PBE run on Li2CaGeO4 [I-42m], -1.5% biaxial strain in the (001) plane finished: conduction-band effective mass = 0.48 m_0
r2SCAN run on Rb2ClBr [P4/mmm], +3% biaxial strain in the (001) plane finished: calculated minimum direct band gap = 4.643 eV
PBE run on tetragonal LaNi₂P₂ [I4/mmm, tetragonal], ε_[110] = -2%, uniaxial finished: lattice parameter along the a axis = 3.979 Å, ρ_calc = 6.852 g cm⁻³, mean NN distance = 2.454 Å, distance from lanthanum to the closest atom in its first coordination shell = 3.058 Å, longest La bond length in the first coordination shell = 3.145 Å, mean lateral strain ε_lat = 0.717 %; vs measured: unstrained LaNi2P2 (I4/mmm): a = 4.007, c = 9.632 Å (295 K, X-ray diffraction)
optB88-vdW run on monoclinic hafnium dioxide [C2/m, monoclinic] finished: E_f = -3.87 eV atom⁻¹; vs measured: HfO2 (hafnia): formation enthalpy -1113 kJ/mol (298.15 K)
r2SCAN run on YScO3 [Pm-3m] finished: E_f = -3.37 eV atom⁻¹
PBE run on orthorhombic ordered AlAs₀.₇₅Sb₀.₂₅ [Amm2, orthorhombic] finished: average volume per atom = 25.1 Å^3/atom
PBE run on cubic TaGe [Fm-3m, cubic] finished: DOS within ~0.2 eV of EF = 0.596 states/eV per atom, G_VRH = 61.53 GPa, VRH Young's modulus = 162.6 GPa, elastic stiffness constant C11 = 367.3 GPa, elastic stiffness constant C12 = 43.32 GPa, elastic stiffness constant C44 = 27.80 GPa
PBE run on rhombohedral ordered Mg₀.₅Hg₀.₅Se₀.₅Te₀.₅ [R3m, rhombohedral] (remark: doubtful: the gap is so narrow that the bands may be inverted) finished: conduction-band effective mass = 0.04 m_0
LDA run on wurtzite AlP [P63mc], -2.4% biaxial strain in the (11-20) plane finished: average volume per atom = 19.5 Å^3/atom
PBE run on Ga5AlAs6 [R3], +1.2% biaxial strain in the (0001) plane finished: lattice parameter along the a axis = 7.121 Å, c = 19.99 Å, ρ_calc = 4.684 g cm⁻³, mean NN distance = 2.505 Å, distance from aluminum to the closest atom in its first coordination shell = 2.498 Å, longest Al bond length in the first coordination shell = 2.501 Å
PET-OMat-S (machine-learned potential) run on tetragonal Ti₅MoAl₁₀ [P4mm, tetragonal] finished: G_VRH = 68.84 GPa, VRH Young's modulus = 171.4 GPa, elastic stiffness constant C11 = 163.9 GPa, elastic stiffness constant C12 = 99.00 GPa, elastic stiffness constant C13 = 73.00 GPa, elastic stiffness constant C33 = 190.1 GPa
GW (G₀W₀@PBE) run on rhombohedral ordered Si₀.₅Ge₀.₅ [R-3m, rhombohedral] finished: calculated minimum direct band gap = 1.100 eV
PBE run on tetragonal InLiO [P-42m, tetragonal] (remark: doubtful: it includes the strain energy of another functional's geometry) finished: E_f = -0.92 eV atom⁻¹
PBEsol run on molybdenum(IV) telluride, free-standing 2D crystal, +1.2% uniaxial strain along the shortest lattice vector finished: ionization energy = 4.96 eV
PBE run on L12 ZrIr₃, +1% (001) biaxial strain, out-of-plane dimension fixed (remark: doubtful: differences from other cells or methods may come from unequal k-meshes, smearings or other settings) finished: lowest zone-center optical phonon frequency (negative if imaginary) = 126.6 1/cm
Tersoff (force field) run on rhombohedral ordered Ge₀.₇₅Si₀.₂₅ [R-3m, rhombohedral], +1.5% isotropic strain within the (0001) plane finished: lowest zone-center optical phonon frequency (negative if imaginary) = 74.48 1/cm
PBEsol run on MgZn2O3 [P3m1], at 8 GPa finished: volume change = -5.081 %
PBEsol run on monoclinic ZnReS₄ [P2/m, monoclinic] finished: E_f = -0.32 eV atom⁻¹
PBE run on hexagonal cobalt monotelluride [P6₃/mmc, hexagonal], +0.75% isotropic strain within the (0001) plane finished: lowest zone-center optical phonon frequency (negative if imaginary) = 85.43 1/cm
MACE-MPA-0 (machine-learned potential) run on orthorhombic PdPt₅GeSi₅ [Pmm2, orthorhombic] finished: B0 = 178 GPa
PBE+D3(BJ) run on Sb2SeTe2 [R3m] finished: calculated E_gap = 0.18 eV; vs measured: Sb2SeTe2 (R-3m): band gap 0.34 eV (296 K, optical transmission)
PBEsol run on cubic ordered In₀.₇₅Ga₀.₂₅P [P-43m, cubic], ε_[110] = -1.2%, uniaxial finished: lowest zone-center optical phonon frequency (negative if imaginary) = 63.96 1/cm
HSE06 run on trigonal Se [P3221] finished: calculated E_gap = 1.62 eV; vs measured: band gap 1.8 eV (grey (trigonal))
PBEsol+D3 run on orthorhombic ordered Sb₂S₁.₅Se₁.₅ [Pmc2₁, orthorhombic], ε_[001] = +2.4%, uniaxial finished: harmonic average of the effective mass of holes over crystal directions = 0.582 m_0
r2SCAN run on orthorhombic TiGeSi₂O₈ [Imm2, orthorhombic], at the lattice parameters of SnGeSi₂O₈ finished: conduction-band effective mass = 1.51 m_0
HSE06@PBE run on orthorhombic Ga₃Al₃P₄As₂ [Pmm2, orthorhombic] finished: calculated minimum direct band gap = 2.202 eV
PBEsol run on tetragonal ordered RuCoZnSi₀.₅Ge₀.₅ [P-4m2, tetragonal], +6.75% shear, axes [100] and [001] finished: mean NN distance = 2.399 Å, distance from cobalt to the closest atom in its first coordination shell = 2.353 Å, longest Co bond length in the first coordination shell = 2.964 Å
PET-OMat-S (machine-learned potential) run on tetragonal lead titanium oxide [P4mm, tetragonal] finished: average volume per atom = 14.0 Å^3/atom; vs measured: volume 12.68 Å³/atom (298 K, diffraction)
EAM (force field) run on L10 FeNi, ε_[110] = -1%, uniaxial (remark: without LO-TO splitting) finished: ω_max(Γ) = 507 1/cm
PBE run on WSiC2 [P63mc], +1.5% biaxial strain in the (0001) plane finished: lattice parameter along the a axis = 3.152 Å, c = 11.19 Å, ρ_calc = 8.140 g cm⁻³, mean NN distance = 1.956 Å, distance from tungsten to the closest atom in its first coordination shell = 2.051 Å, longest W bond length in the first coordination shell = 2.122 Å
MACE-MPA-0 (machine-learned potential) run on orthorhombic ordered SnS₀.₂₅Se₀.₅Te₀.₂₅ [Pmm2, orthorhombic] finished: E_f = -0.38 eV atom⁻¹
PBEsol run on orthorhombic CaMgHfGe₂ [Cmmm, orthorhombic], +1% isotropic strain within the (001) plane finished: longest Ca bond length in the first coordination shell = 3.269 Å, ε⊥ (normal to the (001) plane) = -0.849 %